formula, space group, theory, volume per atom [Å³/atom], expt.
211 MAX phase Ta2AlC, -, r2SCAN meta-GGA, 14.2, -
La3LuSe6, Pnnm, DFT (PBE), 27.5, "volume = 26.68 Å³/atom (193 K, diffraction)"